Simulation summary

Compound & Space group & Method & Volume [Å³ per atom] & measured \\
\hline
rhombohedral GaO$_3$Sc & R3c & PBE & 11.0 & - \\
Hg2CdTe3 & C2 & PET-OMAD-S (machine-learned potential) & 30.1 & - \\
α-SnSe & Pnma & rev-vdW-DF2 & 27.5 & SnSe (Fm-3m): volume = 27.27 Å³/atom (diffraction) \\
PtPdNi2Ge4 & Pm & BLYP & 16.5 & - \\
tetragonal ordered K$_2$Se$_{0.5}$S$_{0.5}$ & P4/mmm & LDA & 32.9 & - \\
Si3C2Ge & Imm2 & PBEsol & 13.1 & - \\
tetragonal Cu$_3$Ni$_2$ & I4/mmm & MACE-MPA-0 (machine-learned potential) & 11.5 & - \\
orthorhombic HfSi$_6$Ta$_2$ & C222 & MACE-MPA-0 (machine-learned potential) & 15.0 & - \\